Simulation summary

* Cr2Si2O7 (C2/m): PBE+U lattice constant a 6.239 Å, lattice constant b 8.396 Å, lattice constant c 4.683 Å, β of the conventional cell 101.5 °
* lithium hexafluoroaurate (No. 148): PBEsol calculated band gap 2.1 eV
* rock-salt cesium bromide, at 1 GPa: LDA volume 42 Å³/atom
* Sn4SSe5Te2 (P3m1), +3% biaxial strain in the (0001) plane, other dimensions held: PBE+D3(BJ) mean distance to the nearest neighbour 2.791 Å, shortest distance from Te to its first shell of neighbours 2.940 Å, longest distance from Te to its first shell of neighbours 2.949 Å
* Cu2NiSn (Pmmn), +3% biaxial strain in the (001) plane: PBEsol density of states within about 0.2 eV of the Fermi level 0.432 states/eV per atom, energy relative to the unstrained cell 14.54 meV/atom, mean in-plane stress, positive in tension 5.398 GPa
* Cs2O, sheet: r2SCAN ionization energy 1.7 eV
* Ta (Im-3m): WC elastic constant C44 72.30 GPa, Poisson's ratio (Hill average) 0.358, longitudinal speed of sound in a polycrystal 4.158 km/s, transverse speed of sound in a polycrystal 1.956 km/s, elastic Debye temperature 251.1 K; vs experiment: C44 = 82 GPa (bcc, 300 K, adiabatic), Poisson's ratio = 0.35 (body-centered cubic), longitudinal speed of sound = 4240 m/s, or 4.24 km/s (293 K), transverse speed of sound = 2036 m/s (293 K), Debye temperature = 246 K
* B2 RuZr: PET-MAD-S 1.6 (machine-learned potential) energy of formation -0.7 eV/atom; vs experiment: formation enthalpy = -137 kJ/mol, or -0.712 eV/atom (calorimetry)
* 3R-tungsten disulfide: rVV10 lattice constant a 3.216 Å, lattice constant c 18.66 Å, density 7.391 g/cm³, mean distance to the nearest neighbour 2.440 Å; vs experiment: a = 3.162, c = 18.5 Å (3R), density = 7.73 g/cm³ (3R)
* CPb3 (P-4m2), +3% biaxial strain in the (001) plane, other dimensions held: PBEsol density of states within about 0.2 eV of the Fermi level 0.566 states/eV per atom, mean Fermi velocity 6.181 10⁵ m/s, mean in-plane stress, positive in tension 2.454 GPa
* Ga2Ag2Ce (No. 139): PET-OMat-S (machine-learned potential) elastic constant C44 37.68 GPa
* yttrium niobate (No. 119): PBE hole mass (harmonic mean over directions) 2.848 m_e
* Na2WO4 (Fd-3m): PBE volume 14 Å³/atom; vs experiment: volume = 13.59 Å³/atom (298 K, diffraction)
* AlGa2N3 (No. 156), +2% biaxial strain in the (0001) plane: PBE hole mass (harmonic mean over directions) 0.467 m_e, energy relative to the unstrained cell 11.47 meV/atom, mean in-plane stress, positive in tension 8.011 GPa
* Nb2SrCa3O9 (No. 164): MACE-MPA-0 (machine-learned potential) lowest optical phonon at the zone centre (negative if imaginary) -232.5 cm⁻¹
* Al8Cu4Sc (No. 139): PBE density of states within about 0.4 eV of the Fermi level 0.297 states/eV per atom